compound & symmetry & system & functional & atomic volume [Å³/atom] & experimental value \\
\hline
Cd1 Hg1 Mg1 Se3 & P3m1, no. 156 & - & r2SCAN+rVV10 & 27.9 & - \\
Ga2Al2AsSb3 & R3m & - & LDA & 26.6 & - \\
orthorhombic SRO & - & -3% strain applied along the [001] axis & SevenNet-l3i5 (machine-learned potential) & 12.5 & unstrained SrRuO3 (Pnma): volume 12.08 Å³/atom (diffraction) \\
O7 Sc2 Ti2 & C2/m, no. 12 & -0.75% strain applied along the [100] axis & PBEsol & 13.0 & - \\